- GeSi3C3Sn in P3m1, trigonal, under 9 GPa pressure: r²SCAN N(E) within ~0.2 eV of E_F 0.139 states/eV per atom
- hexagonal InN, strained +1.5% in shear between [11-20] and [0001]: GFN1-xTB (tight binding) strain energy per atom 0.280 meV/atom, shear stress 0.343 GPa
- MgB2Ge2 in Pnnm, orthorhombic: GGA-PBE volume per atom 16.4 Å^3/atom
- AlSe, isolated sheet: GLLB-SC directional harmonic mean hole mass ⟨1/m_h*⟩⁻¹ 0.785 m_0
- VNbC2 in P-6m2, hexagonal: revPBE heat of formation -0.40 eV/atom
- rock-salt SrS in Fm-3m, +3% uniaxial strain along [001]: HSE03 computed E_gap 3.26 eV [observed: unstrained SrS (Fm-3m): band gap 4.32 eV (an indirect gap, at an unstated temperature)]
- PbSnBi2 in P3m1, +0.75% biaxial strain in the (0001) plane: GGA-PBE lattice strain perpendicular to the (0001) planes -0.509 %
- C, isolated sheet, biaxially strained in plane by -0.5%: HSE06 (remark: doubtful: it includes the strain energy of another functional's geometry) strain energy per atom 0.602 meV/atom
- rhombohedral GdOF: LDA net spin moment 2.33 μB per atom
- B6PN5 in P31m, trigonal: PET-OMAD-S (machine-learned potential) volume per atom 6.8 Å^3/atom
- ordered Hf0.2Ti0.8N in Immm, orthorhombic: optB88-vdW N(E) within ~0.2 eV of E_F 0.427 states/eV per atom
- PdNi7Ge7Si in Pm: SevenNet-l3i5 (machine-learned potential) frequency of the lowest Γ-point optical mode (negative values denote imaginary frequencies) 60.96 cm-1
- YScFe2O6 in P-3m1: GGA-PBE volume per atom 12.0 Å^3/atom
- Sn3GeO8 in C2/m, -1.6% uniaxial strain along [010]: GGA-PBE directional harmonic mean hole mass ⟨1/m_h*⟩⁻¹ 1.558 m_0
- alpha-SnSe in Pnma: LDA volume per atom 25.5 Å^3/atom [observed: SnSe (Fm-3m): volume 27.27 Å³/atom (diffraction)]
- wurtzite CdTe: PET-MAD-S 1.6 (machine-learned potential) volume per atom 35.2 Å^3/atom [observed: CdTe (F-43m): volume 34.01 Å³/atom (diffraction)]